Simulation summary

Q: What does HSE06 give for ZrTi3O8 in C222, No. 21 (shear strain of +1.2% between the [100] and [010] directions) (remark: doubtful: the cells may differ in a second way, such as a distortion that only some of them made, so their differences needn't come from the stated change)?
A: The theoretical Eg is 3.78 eV.

Q: What does PBEsol give for HfTi2VO8 in Pmmm (+2% uniaxial strain along [001])?
A: The theoretical Eg is 0.00 eV.

Experimentally, unstrained ZnS (8H, P63mc) has a band gap of 3.83 eV.
Task: estimate the PBE result for 8H-zinc sulfide (uniaxial [0001] strain of +1.5%, laterally clamped).
Answer: theoretical Eg 1.94 eV

Task: estimate the rSCAN result for a sheet of NbWS2Se2.
Answer: theoretical Eg 0.00 eV

Q: What does PBEsol give for Bi2RuFeO6 in R3, No. 146 (+3% (0001) biaxial strain)?
A: The theoretical Eg is 0.00 eV.

Q: What does HSE06 give for Sc2O2Se in I4/mmm?
A: The theoretical Eg is 2.02 eV.

Experiment gives In3PAs2 (alloy, F-43m) a band gap of 0.7 eV (0 K, transmission edge and photoluminescence).
Task: estimate the LDA result for In3PAs2 in C2221, No. 20.
Answer: theoretical Eg 0.00 eV

Q: What does PBEsol0 give for PbCdSeTe in R3m, No. 160?
A: The theoretical Eg is 1.09 eV.

Q: What does HSE06+D3(BJ) give for HgCdC2O6 in R-3, No. 148 (+4.5% (0001) biaxial strain)?
A: The theoretical Eg is 2.77 eV.

Task: estimate the PBEsol+D3(BJ) result for In6PAs5 in P3m1, No. 156.
Answer: theoretical Eg 0.00 eV

Q: What does PBE+D3(BJ) give for Sn7ZnO8 in Pmm2 (-1.5% biaxial strain in the (001) plane, other dimensions held)?
A: The theoretical Eg is 0.46 eV.

As measured, unstrained RbBr (NaCl structure, Fm-3m) has a band gap of 7.51 eV.
Task: estimate the PW91 result for CsCl-type RbBr in Pm-3m (+2.25% uniaxial strain along [110]).
Answer: theoretical Eg 4.15 eV